Compound; Symmetry; System; Theory; Remark; Result; experiment
Hg1 Na4 P2; #166; tin atom occupying a phosphorus lattice site (Sn_P), 1 in every 8 substituted; LDA; doubtful: the moment doesn't fit the electron count, so bands are partly filled on this k-mesh; "calculated largest E_g near the Fermi energy 0.265 eV; calculated highest occupied to lowest unoccupied eigenvalue gap 0.000 eV"; -
Al1 F5 K2; #123; -; HSE06@PBE; -; "calculated largest E_g near the Fermi energy 8.722 eV; calculated highest occupied to lowest unoccupied eigenvalue gap 8.722 eV"; -
Hf1 S8 Sn2 Ti1; #156; neutral missing sulfur atom (V_S) (site 2 of 8), 36 atoms/cell; PBE+D3(BJ); -; "calculated largest E_g near the Fermi energy 0.396 eV; calculated highest occupied to lowest unoccupied eigenvalue gap 0.396 eV"; -
Mo1 S1 Se1; #187; -; LDA; -; "calculated largest E_g near the Fermi energy 0.574 eV; calculated highest occupied to lowest unoccupied eigenvalue gap 0.574 eV"; Mo1 S1 Se1 (P3m1): band gap = 1.96 eV (film, 1 layer, 13 K, scanning tunnelling spectroscopy)
Zn5S3Se2; I-4m2; -; r2SCAN; -; "calculated largest E_g near the Fermi energy 2.235 eV; calculated highest occupied to lowest unoccupied eigenvalue gap 2.235 eV"; -
Al1 B3 P4; #115; -; PBEsol+D3(BJ); -; "calculated largest E_g near the Fermi energy 0.295 eV; calculated highest occupied to lowest unoccupied eigenvalue gap 0.295 eV"; -
Mg2 O3 Zn1; #71; biaxially strained by +1.5% in the (001) plane ({110} in cubic notation); HSE06; -; "calculated largest E_g near the Fermi energy 4.571 eV; calculated highest occupied to lowest unoccupied eigenvalue gap 4.571 eV"; -
N8 Sb3 V3; #146; carbon atom occupying a nitrogen lattice site (C_N) (next to 3 V), 1 in every 16 substituted; PBE0; doubtful; calculated largest E_g near the Fermi energy 1.781 eV; -